Calculated properties

GGA-PBEsol run on tetragonal zinc aluminum selenide (P-42m, #111), +1.5% uniaxial strain along [110] finished: cell volume per atom = 23.6 A^3/atom; vs measured: unstrained ZnAl2Se4 (I-4): volume 23.58 Å³/atom (diffraction)
PET-OMat-S (machine-learned potential) run on LaRu2Si2N (I4/mmm), +1.5% uniaxial strain along [110] finished: cell volume per atom = 16.3 A^3/atom
N12 run on monoclinic dicopper tin trisulfide finished: cell volume per atom = 19.7 A^3/atom; vs measured: volume 20.11 Å³/atom (diffraction)
r²SCAN+rVV10 run on GeSi3 (P-6m2) finished: cell volume per atom = 20.6 A^3/atom
r²SCAN run on Cu2TlBSe4 (I-4) finished: cell volume per atom = 21.1 A^3/atom
HISS run on epsilon-tantalum nitride (P-62m, #189) finished: cell volume per atom = 11.2 A^3/atom; vs measured: volume 11.34 Å³/atom (diffraction)
SevenNet-l3i5 (machine-learned potential) run on Heusler NbRu2Ga finished: cell volume per atom = 15.0 A^3/atom
GGA-PBEsol run on Ba4CuAu3 (P-6m2) finished: cell volume per atom = 37.8 A^3/atom
SCAN+rVV10 run on hexagonal Sc3Al4Ge2 (P-62m, #189) finished: cell volume per atom = 17.8 A^3/atom
vdW-DF3-opt2 run on tetragonal MgBeGe2P4 (I-4, #82), -3.6% biaxial strain in the (001) plane finished: cell volume per atom = 18.9 A^3/atom
TM run on KInC2O6 (R-3), +0.8% biaxial strain in the (0001) plane finished: cell volume per atom = 13.2 A^3/atom
SevenNet-l3i5 (machine-learned potential) run on trigonal zinc sulfide (P3m1, #156), +1.6% biaxial strain in the (0001) plane finished: cell volume per atom = 20.7 A^3/atom; vs measured: unstrained ZnS (10-layer polytype, P63mc): volume 19.76 Å³/atom (diffraction)